{"compound": "Co6TaV", "space_group": "P-6m2, hexagonal", "system": "at 12 GPa", "method": "DFT-r2SCAN", "lattice constant a [Å]": 4.969, "lattice constant c [Å]": 3.999, "volumetric mass density [g/cc]": 11.37, "avg. NN distance rNN [Å]": 2.413, "shortest center-to-vertex distance in the Co coordination polyhedron [Å]": 2.349, "longest Co bond length in the first coordination shell [Å]": 2.620}
{"compound": "BiPbSbSn", "space_group": "R3m, rhombohedral", "system": "at 1 GPa", "method": "DFT-PBE", "lattice constant a [Å]": 4.821, "lattice constant c [Å]": 20.13, "volumetric mass density [g/cc]": 8.074, "avg. NN distance rNN [Å]": 3.199, "shortest center-to-vertex distance in the Bi coordination polyhedron [Å]": 3.225, "longest Bi bond length in the first coordination shell [Å]": 3.314}
{"compound": "Cr2Li2O6Te", "space_group": "C2/m, monoclinic", "method": "PBE+U", "lattice constant a [Å]": 5.813, "b-axis length [Å]": 8.965, "lattice constant c [Å]": 5.380, "∠(a, c) of the conventional cell [deg]": 113.9}
{"compound": "MoSTe", "system": "sheet", "method": "DFT-PBE", "lattice constant a [Å]": 3.365, "avg. NN distance rNN [Å]": 2.532, "thickness between the outermost atoms [Å]": 3.377}
{"compound": "Sr4CuCoN4", "space_group": "C2/m", "system": "+0.5% biaxial strain in the (001) plane", "method": "DFT-r2SCAN", "lattice constant a [Å]": 13.18, "b-axis length [Å]": 3.853, "lattice constant c [Å]": 7.587, "volumetric mass density [g/cc]": 4.786, "avg. NN distance rNN [Å]": 2.090, "shortest center-to-vertex distance in the Co coordination polyhedron [Å]": 1.670}
{"compound": "Ni2SiTeY2", "space_group": "R3m, rhombohedral", "system": "-2% biaxial strain in the (0001) plane", "method": "DFT (LDA)", "lattice constant a [Å]": 4.201, "lattice constant c [Å]": 21.80, "volumetric mass density [g/cc]": 6.739, "avg. NN distance rNN [Å]": 2.538, "shortest center-to-vertex distance in the Y coordination polyhedron [Å]": 2.443, "longest Y bond length in the first coordination shell [Å]": 3.133}
{"compound": "trigonal Te", "space_group": "P3121", "experiment": "a = 4.457, c = 5.927 Å (A8, hexagonal, 298 K), density = 6.2 g/cm³ (trigonal, 298 K)", "method": "PBE+D3(BJ)", "lattice constant a [Å]": 4.315, "lattice constant c [Å]": 5.973, "volumetric mass density [g/cc]": 6.601, "avg. NN distance rNN [Å]": 2.914, "shortest distance between tellurium and a neighbouring atom [Å]": 2.914}
{"compound": "CoGeHo", "space_group": "Pnma, orthorhombic", "experiment": "a = 6.863, b = 4.208, c = 7.259 Å (polycrystal, 295 K, powder X-ray diffraction, on the paper's own axes)", "method": "DFT-PBE", "lattice constant a [Å]": 6.874, "b-axis length [Å]": 4.230, "lattice constant c [Å]": 7.136}